Computed values

Task: estimate the PBE+D3 result for a 2D form of Sb2STe2.
Answer: lowest optical phonon at the zone centre (negative if imaginary) 43.54 cm⁻¹

Q: What does WC give for a sheet of ZrNCl (-1.2% biaxial strain in its plane)?
A: The energy relative to the unstrained cell is 4.113 meV/atom and the mean in-plane stress, positive in tension is -2.270 N/m.

Q: What does LDA give for AlB3N3As (P3m1)?
A: The density of states within about 0.2 eV of the Fermi level is 0.108 states/eV per atom.

Q: What does Tersoff (force field) give for ordered Ge0.25Si0.75 (Pmn21, #31) ((010) biaxial strain, ε = +1.5%) (remark: without LO-TO splitting)?
A: The highest zone-center phonon frequency is 512 cm-1.
Experimentally, Ge0.25Si0.75 (diamond-type random alloy, Fd-3m) has a highest zone-centre phonon of 502 cm⁻¹ (film, 300 K, Raman scattering).

Q: What does PBE give for NbNiSi (F-43m, #216)?
A: The density of states within about 0.2 eV of the Fermi level is 0.954 states/eV per atom, the mean Fermi velocity is 3.054 10⁵ m/s, the shear modulus (Hill average) is 70.06 GPa, the Young's modulus (Hill average) is 185.6 GPa, the elastic constant C11 is 261.2 GPa and the elastic constant C12 is 133.8 GPa.

Q: What does PET-OMat-S (machine-learned potential) give for TaFePtNi (P4mm, #99) (remark: without LO-TO splitting)?
A: The highest zone-center phonon frequency is 234 cm-1.

Task: estimate the SCAN result for ferroelectric orthorhombic hafnium(IV) oxide ((001) biaxial strain, ε = +3%).
Answer: mean electron effective mass 1.91 m_e

Q: What does GW (G0W0@PBE) give for tetragonal magnesium difluoride ((001) biaxial strain, ε = +0.5%)?
A: The calculated band gap is 11.3 eV.
As measured, unstrained MgF2 (P42/mnm) has a band gap of 12.4 eV (reflectance).

Q: What does LDA give for MnCoPdNi (Pmmm)?
A: The density of states within about 0.2 eV of the Fermi level is 1.405 states/eV per atom, the mean Fermi velocity is 2.208 10⁵ m/s, the spin polarisation near the Fermi level is -13.48 % and the largest spin moment on one atom is 3.064 μB.

Q: What does PBE give for VNbCP (P-6m2, #187)?
A: The density of states within about 0.2 eV of the Fermi level is 0.395 states/eV per atom.

Task: estimate the HSE06@PBE result for barium aluminum tantalate (Ba2AlTaO6) (P4/mmm, #123) ((001) biaxial strain, ε = -2%).
Answer: calculated band gap 2.8 eV

Q: What does PBE give for GaSc2H9 (P-3m1, #164)?
A: The volume is 13 Å³/atom.